When Mg2PtPd [Fm-3m] is calculated with WC, the electronic density of states near the Fermi level (within about 0.2 eV) is 0.371 states/eV per atom and the avg. Fermi velocity v_F is 7.725 10⁵ m/s.

When WMoAl10 [P312] (under uniaxial strain of +1.5% in the [1-100] direction, other dimensions fixed) is calculated with DFT (LDA), the theoretical band gap E_g is 0.00 eV.

When hexagonal cadmium sulfide is calculated with optB88-vdW, the V/N is 25.9 Å³/atom. Experiment gives CdS (P63mc) a volume of 25.12 Å³/atom (diffraction).

We ran DFT-PBE on NbMoN2 [P-6m2] (ε_biax = +2% in the (0001) plane) and found that its V/N is 10.7 Å³/atom.

When an ultrathin sheet of vanadium disulfide (ε_biax = +3% in plane) is calculated with DFT (r2SCAN), the largest atomic spin magnetic moment is 0.983 μB, the strain energy is 22.15 meV atom⁻¹ and the avg. in-plane σ_2D (tension > 0) is 3.808 N/m.

When Ni3Fe [R-3m] (pressurized to 6 GPa) is calculated with WC, the net magnetization is 1.08 μB per atom. As measured, Ni3Fe (Cu3Au type, Pm-3m) at ambient pressure has a saturation moment per atom of 1.2 μB (ordered, approximate).

We ran DFT-PBEsol on InScNAs [P3m1] (remark: doubtful: the gap is so narrow that the bands may be crossed or inverted) and found that its theoretical band gap E_g is 0.11 eV.

We ran DFT-PBEsol on Al7As3PSb3 [P1] (remark: doubtful) and found that its effective mass of electrons is 0.32 m0.

When ThCo2 [Fd-3m] is calculated with DFT (r2SCAN), the ΔE_f is 0.00 eV/atom.

We ran SevenNet-l3i5 (machine-learned potential) on BAlN2 [Pmn2_1] and found that its V/N is 8.1 Å³/atom.

We ran DFT-PBEsol on In2NP [P-4m2] and found that its elastic stiffness coefficient c44 is 43.85 GPa, its Hill-averaged Poisson ratio is 0.327, its Vickers hardness predicted by an empirical model is 5.384 GPa, its speed of sound (longitudinal, polycrystalline) is 4.938 km s⁻¹, its transverse wave speed c_T in a polycrystalline solid is 2.502 km s⁻¹ and its Θ_D (elastic) is 307.5 K.

We ran DFT-PBE on TaV5N6 [P-6m2] and found that its ΔE_f is -1.09 eV/atom.

When W2TiRuO8 [P2/m] (+3% biaxial strain in the (001) plane) is calculated with DFT-PBEsol, the V/N is 10.9 Å³/atom.

When CoNi2Sn6 [Immm] is calculated with vdW-DF-cx, the electronic density of states near the Fermi level (within about 0.2 eV) is 0.406 states/eV per atom.

When GeO2 [P6422] (on the lattice of TiO2) is calculated with DFT-PBEsol, the static k value is 7.0. In the lab, unstrained GeO2 (P42/mnm) shows a static permittivity of 14.5 (single crystal, in the basal plane, infrared reflectance).

We ran revTPSS on iron(II) sulfide [P4/nmm] and found that its theoretical band gap E_g is 0.00 eV. Experimentally, FeS (P-62c) has a band gap of 0.1 eV (p-type).

We ran MACE-MPA-0 (machine-learned potential) on FeNi2Sn3 [Cmmm] and found that its V/N is 17.5 Å³/atom.

When Ge3SO6 [Cmcm] (pressurized to 4 GPa) is calculated with rev-vdW-DF2, the maximum first-shell bond length around germanium is 2.236 Å and the volume strain ε_V is -8.206 %.

We ran LDA (VWN) on AuSbSSe [R3m] and found that its electronic density of states near the Fermi level (within about 0.2 eV) is 0.711 states/eV per atom and its avg. Fermi velocity v_F is 4.142 10⁵ m/s.

When hafnium ditelluride [P-3m1] (+2.4% uniaxial deformation along [0001]) is calculated with rev-vdW-DF2 (remark: without LO-TO splitting), the highest optical phonon frequency at Γ is 173 1/cm.

We ran r2SCAN+D3(BJ) on Ga4Se3S [P3m1] and found that its ΔE_f is -0.71 eV/atom.

When GeSnO4 [Cmmm] (-3% uniaxial deformation along [010]) is calculated with DFT-PBEsol, the unit-cell parameter a is 6.424 Å, the lattice constant b is 6.365 Å, the lattice constant c is 3.092 Å, the density is 6.706 g/cm^3, the avg. NN distance r_NN is 1.917 Å and the minimum first-shell distance around Sn is 2.017 Å.

When MgPd3 [Cmmm] is calculated with DFT (LDA) (remark: doubtful: the average over energy may be far from the value at the Fermi level itself, and can even change the other way), the electronic density of states near the Fermi level (within about 0.2 eV) is 0.684 states/eV per atom and the avg. Fermi velocity v_F is 4.236 10⁵ m/s.

We ran DFT-PBEsol on an ultrathin sheet of gallium telluride and found that its effective mass of electrons is 0.27 m0.